First-principles data

Task: estimate the PET-OMat-S (machine-learned potential) result for substitutional titanium on the zirconium site (Ti_Zr) in zirconium trichloride (ZrCl3) (space group P63/mcm) (1 out of 6) (remark: doubtful: it includes the strain energy of another functional's geometry).
Answer: substitution energy 0.36 eV

Q: What does DFT-PBE give for RhCo(11-20) surface (space group R-3m) (7.8 Å thick)?
A: The density of states within about 0.2 eV of the Fermi energy is 1.435 states/eV per atom, the spin polarization around the Fermi energy is -26.92 % and the highest spin magnetic moment among all atomic sites is 2.003 μ_B.

Task: estimate the DFT-PBE result for zinc-blende GaN (space group F-43m).
Answer: Hill shear modulus 102.7 GPa, modulus of elasticity (Hill average) 256.6 GPa, c11 251.5 GPa, c12 129.5 GPa, c44 145.6 GPa and polycrystalline Poisson's ratio ν (Hill average) 0.249
As measured, it has a C11 of 285 GPa (4.7 K, picosecond acoustics). As measured, GaN (F-43m) has a Young's modulus of 293 GPa (film, Berkovich nanoindentation), a C12 of 149 GPa (film, 515 nm, 295 K, surface Brillouin scattering) and a C44 of 157.7 GPa (film, 515 nm, 295 K, surface Brillouin scattering). As measured, GaN (P63mc) has a shear modulus of 120 GPa (isotropic average) and a Poisson's ratio of 0.183 (298 K).

Q: What does PET-OMAD-S (machine-learned potential) give for beta-tin silicon(0 0 1) surface (space group I41/amd) (9.8 Å thick)?
A: The specific surface energy is 1.11 J/m2.
When Si (Fd-3m) is measured, the surface energy is 1.23 J/m² ({111} implied).